DFT results

Formula, Space group, Case, Method, Remark, Computed E_gap [eV], experiment
KLaMo2O8, C2/m, -, r²SCAN+rVV10, -, 3.41, -
copper oxyselenite, P21/c, -, r2SCAN meta-GGA, -, 1.20, "Cu2O(SeO3) (P213): optical gap 2.5 eV (roughly, the onset of charge-transfer excitations, at 15 K, by spectroscopic ellipsometry, on a single crystal)"
Ag4GaIr3(SO4)8, C2/m, -, HSE06 hybrid DFT, -, 3.65, -
ordered Hf0.25Zr0.75O2, P1, -, G0W0 with spin-orbit coupling, -, 5.87, -
SrCu5Al7, Imm2, -, r2SCAN meta-GGA, -, 0.00, -
Ba3Al2Si2, Immm, -, r2SCAN meta-GGA, -, 0.00, -
scheelite-type BaMoO4, I41/a, -, r²SCAN+U, -, 4.53, "optical gap 4.3 eV (scheelite, powder, solid-state synthesis at 900 C, crystallite size 154 nm, UV-Vis absorption)"
Nd3CuSnSe7, P63, -, HSE06 hybrid DFT, 4f levels left out, 2.15, -
Bi2Cd3Al2Te3, R3m, -, HSE06 hybrid DFT, -, 0.67, -
Cu2HgSnTe2Se2, C2, -, HSEsol, -, 0.39, -
Sc7Mo12TcO48, P1, -, HSE06 hybrid DFT, -, 1.34, -
CaMgF4, C2/c, -, HSE06 hybrid DFT, -, 9.29, -
LiIn5S8, F-43m, -, HSE06 hybrid DFT, -, 1.62, -
Ge3Si, P-4m2, -, r2SCAN meta-GGA, -, 0.56, -
Mn5Ga6, C2/m, NM calculation, r2SCAN meta-GGA, -, 0.00, -
CaRu2B2C, I4/mmm, -, r2SCAN meta-GGA, -, 0.00, -
Ga3AlSb4, I-42m, -, r2SCAN meta-GGA, -, 0.71, -
PbCu2O2, C2/c, -, r²SCAN+rVV10, -, 0.76, "band gap 1.7 eV (powder, optical measurement)"
LuGa(BO3)2, R-3, -, r2SCAN meta-GGA, -, 5.64, -
Rb2Sn2Te3, P21/c, -, an optimally tuned hybrid with spin-orbit coupling, -, 1.82, -
Ag8GaRh7S16, C2/m, -, r²SCANh, -, 1.81, -
Ta4Nb3V, P4/mmm, -, r2SCAN meta-GGA, -, 0.00, -
Cd4ZnSe5, R3m, -, HSE06 with spin-orbit coupling, -, 1.43, -
Er3Cu3Sb4, I-43d, -, HSE06+D3, 4f levels left out, 0.64, -
Li2Pb5Cl12, C2/m, -, HSE06 hybrid DFT, -, 3.86, -
RbCu2(SO4)2(OH)·H2O, Cm, -, HSE06 hybrid DFT, -, 4.13, -
K2NaAlP2, Ibam, -, HSE06 hybrid DFT, -, 2.47, -
Ag2MgGeS4, Pc, -, HSE06 hybrid DFT, -, 2.59, -
LiCa24Mg7O32, Fmmm, -, r²SCAN0, -, 0.00, -
Ca2CdAs2, Cm, -, HSE06 hybrid DFT, -, 1.38, band gap 1.0 eV (UV/vis absorption)
YSb3Se6, P21/m, -, HSE06 hybrid DFT, -, 1.23, -
Ca3BeON2, P4/mmm, -, HSE06 hybrid DFT, -, 2.30, -